Calculated properties

| crystal | symmetry | case | functional | atomic volume [A^3/atom] | lab value |
|---|---|---|---|---|---|
| InTiTe2 | P4/mmm, No. 123 | - | PBEsol | 26.0 | - |
| ZrNbCrC | P-6m2 | - | PET-OMat-S (machine-learned potential) | 14.6 | - |
| Mg2Gd3In | Cmmm | - | PET-OMat-S (machine-learned potential) | 27.8 | - |
| Ag6AlGa3 | Cm, No. 8 | - | PET-OMAD-S (machine-learned potential) | 16.4 | - |
| A15 V3Au | Pm-3n | +0.75% biaxial strain in the (111) plane | MS-PBEl | 14.2 | unstrained V3Au (Pm-3m): volume 15.57 Å³/atom (diffraction) |
| C13H11Br2N2Sb | Cm | at 2 GPa | PET-MAD-S 1.6 (machine-learned potential) | 11.0 | C13H11Br2N2Sb (Cm) at ambient pressure: volume 12.23 Å³/atom (120 K, diffraction) |
| BaSrAg2Au2Sn2Se8 | P2, No. 3 | - | r2SCAN | 28.6 | - |
| Ba4Al6O12Te | I-43m, No. 217 | - | MACE-MPA-0 (machine-learned potential) | 19.9 | - |
| Ru4Rh3Co | Pm, No. 6 | -0.8% (001) biaxial strain | PBEsol | 12.9 | - |
| MgZr2Mo | P4/mmm, No. 123 | - | r2SCAN | 20.6 | - |
| CaTe | Pm-3m | - | PBEsol | 28.9 | CaTe (Fm-3m): volume 31.93 Å³/atom (diffraction) |
| MgSc2GeN4 | I-42m | -1.5% uniaxial strain along [100] | HSE06 | 13.1 | - |
| Ru3Co2 | I4/mmm | -2.4% uniaxial strain along [001] | LDA | 11.8 | - |
| Cd4SSe2Te | P4/mmm, No. 123 | - | PBEsol | 23.0 | - |
| Zr2Hf2PtSe10 | P3m1 | - | r2SCAN+rVV10 | 24.7 | - |
| XeF2 | I4/mmm, No. 139 | pressurized to 8 GPa | LDA | 15.3 | - |
| Ga2Al3AsSb4 | Cm, No. 8 | -2% uniaxial strain parallel to [010] | PBEsol | 27.4 | - |
| Ti2Fe2In | P4/mbm, No. 127 | - | PET-OMat-S (machine-learned potential) | 15.4 | - |
| Sc2TiCu | P4/mmm | -1% uniaxial strain along [001] | PET-MAD-S 1.6 (machine-learned potential) | 18.9 | - |
| V6MnCo | Cmmm | at 10 GPa | HISS | 11.5 | - |
| BaScSiF | P4/nmm, No. 129 | - | PBEsol | 24.2 | - |
| Ta5W2 | C2/m, No. 12 | -0.5% (001) biaxial strain | PET-OMat-S (machine-learned potential) | 17.5 | - |
| A15 V3Pt | Pm-3n | at 4.5 GPa | MEAM (force field) | 13.7 | V3Pt (Pm-3n) at ambient pressure: volume 13.89 Å³/atom (diffraction) |
| Ba3In2Bi4 | C2/m, No. 12 | +0.5% uniaxial strain parallel to [001] | PBEsol | 37.2 | - |